DFT results

[r2SCAN] CaIn2SiO6 (Cc), -2.4% biaxial strain in the (001) plane: lattice constant a = 10.52 Å, b lattice parameter = 8.910 Å, c-axis lattice parameter = 5.643 Å, density ρ = 5.158 g/cc, mean NN distance = 1.890 Å, shortest O–X distance (X in the first shell) = 1.609 Å
[PBEsol] Ti2Ni7 (Fmmm): volume = 11.5 Å^3/atom
[r2SCAN] Ti5Ru3 (P4/mmm), +2.4% biaxial strain in the (100) plane: volume = 15.5 Å^3/atom
[rev-vdW-DF2] Sn2BiNbO6 (R3), +1.5% uniaxial strain along [11-20]: volume = 17.8 Å^3/atom
[SevenNet-0 (machine-learned potential)] CaMgCo₄ (F-43m, #216): lowest optical-branch frequency at the BZ center (negative for an imaginary mode) = 130.0 cm-1
[HSE06] Ca₂AuZn₂ (Immm, #71) (remark: doubtful: it includes the strain energy of another functional's geometry): formation energy per atom = -0.41 eV per atom
[rMS-RPBEl] MnBAsO (Pmc21), at 6 GPa: calculated bandgap energy = 0.00 eV
[PBEsol] ordered SnSe₀.₇₅Te₀.₂₅, ultrathin sheet, on the lattice of Ge4Se3Te (remark: doubtful: the cells may differ in a second way, such as a distortion that only some of them made, so their differences needn't come from the stated change): electron affinity = 3.45 eV
[r2SCAN] alpha-CsPbI₃: density ρ = 4.679 g/cc, mean NN distance = 3.437 Å, lattice constant a = 6.348 Å, average distance from the I site to its 2 nearest neighbors = 3.174 Å [measured: a = 6.289 Å (cubic perovskite)]
[PBEsol] Co₃PdNi₂ (P3m1, #156): volume = 11.2 Å^3/atom
[PBEsol] Ti3FeS6 (R-3): calculated bandgap energy = 0.00 eV
[MACE-MPA-0 (machine-learned potential)] HfIrSi (Pnma, #62): volume = 15.9 Å^3/atom
[HSE06] Fe₃Ni₇ (C2/m, #12), +1.5% biaxial strain in the (001) plane: average DOS within approximately ±0.2 eV of the Fermi level = 0.198 states/eV per atom, DOS spin polarization near E_F = 8.32 %, largest atomic spin magnetic moment = 3.499 μB
[PET-OMat-S (machine-learned potential)] Lu₄CuIn₃ (P4/mmm, #123): polycrystalline shear modulus in the Voigt-Reuss-Hill approximation = 33.09 GPa, polycrystalline Young's modulus (Hill) = 84.35 GPa, elastic stiffness c11 = 98.83 GPa, elastic stiffness c12 = 39.42 GPa, elastic stiffness c13 = 50.50 GPa, elastic stiffness c33 = 83.41 GPa
[PBEsol+D3(BJ)] Cu₂ZnSnS₄ (Ama2, #40), +2.4% uniaxial strain along [100]: volume = 19.1 Å^3/atom [measured: unstrained Cu2ZnSnS4 (I-4): volume = 20.02 Å³/atom (293 K, diffraction)]
[PBEsol] GaAl3BAs5 (R3m): volume = 21.1 Å^3/atom
[LDA] CaMnAl₆ (P4/mmm, #123): volume = 18.1 Å^3/atom
[PET-OMat-S (machine-learned potential)] NiCuAl₄ (P3m1, #156): elastic stiffness c44 = 43.80 GPa, isotropic Poisson ratio (VRH) = 0.332, polycrystalline longitudinal sound velocity = 5.952 km/s, polycrystalline shear wave velocity = 2.986 km/s, Debye temperature from elastic constants = 412.1 K
[PBEsol] Ta₂MoGa₂ (P4/mbm, #127): formation energy per atom = -0.21 eV per atom
[Hartree-Fock] Ba2UNiO6 (Fm-3m): calculated bandgap energy = 13.27 eV
[EAM (force field)] L10 PdFe (remark: not the ground state): volume = 13.4 Å^3/atom
[PBEsol] Na₂Pt₃O₄ (Immm, #71): formation energy per atom = -0.81 eV per atom
[PBEsol] ordered AuAl₀.₅Ga₀.₅O₂ (R-3m, #166): calculated bandgap energy = 0.17 eV
[r2SCAN] Pb2HfNbSe6 (P4/mmm): reflectance at 589 nm = 44.87 %, n at 589 nm = 3.171, extinction coefficient at 589 nm = 2.368, n at 193 nm = 1.143, extinction coefficient at 193 nm = 1.395